First-principles data

Calculations on monoclinic Br2ICl [C2/m] with GLLB-SC yield a theoretical band gap of 2.38 eV. With SCAN, we obtain for cubic Ca4Fe [Pm-3m] (on the lattice of Ca4Pt) a theoretical band gap of 0.00 eV. With HSE06 hybrid DFT, we obtain for tetragonal Nb3Zn2 [I4/mmm] (on the lattice of Nb3Au2) a theoretical band gap of 0.00 eV. With WC, we obtain for cubic HfAgZn2 [Fm-3m] a theoretical band gap of 0.00 eV. Calculations on trigonal ZrHfNbN3 [P3m1] (-0.75% biaxial strain in the (0001) plane) with DFT (PBEsol) yield a theoretical band gap of 0.00 eV. Calculations on Hg2InAlI4 [P1] (+2.25% biaxial strain in the (001) plane, other dimensions held) with HSE06 hybrid DFT yield a theoretical band gap of 2.69 eV. With r2SCAN meta-GGA, we obtain for rhombohedral Pb3Sn2S3Se2 [R3m] (at 2 GPa) (remark: doubtful: the gap is so narrow that the bands may be crossed or inverted) a theoretical band gap of 0.08 eV. With HSE06 hybrid DFT, we obtain for hexagonal La2GaAl2Ge [P-6m2] (+1% biaxial strain in the (0001) plane, other dimensions held) a theoretical band gap of 0.00 eV. Calculations on monoclinic In2Al2P3Sb [Cm] with M06-2X yield a theoretical band gap of 3.56 eV. Calculations on cubic Cd3ZnO4 [P-43m] (+0.5% biaxial strain in the (110) plane) with HSE06 hybrid DFT yield a theoretical band gap of 1.21 eV. In the lab, unstrained Cd3ZnO4 (alloy, Fm-3m) shows an optical gap of 2.8 eV. With HSE06 hybrid DFT, we obtain for rhombohedral LuZnPO [R-3m] (-0.8% uniaxial strain along [1-100]) a theoretical band gap of 1.71 eV. Calculations on rhombohedral K4HgSb2 [R-3m] with HSE06 hybrid DFT yield a theoretical band gap of 1.45 eV. Calculations on cubic LiZrRhSn [F-43m] (-2.25% biaxial strain in the (001) plane) with WC yield a theoretical band gap of 1.30 eV. With DFT (PBEsol), we obtain for rhombohedral K2InBiCl6 [R3] a theoretical band gap of 2.10 eV. Calculations on rhombohedral HgCd5S4Te2 [R3] with HISS yield a theoretical band gap of 1.47 eV. Calculations on hexagonal LiO [P63/mmc] with HISS yield a theoretical band gap of 5.63 eV. In the lab, it shows an optical gap of 3.0 eV (powder, 295 K, UV/Vis diffuse reflectance).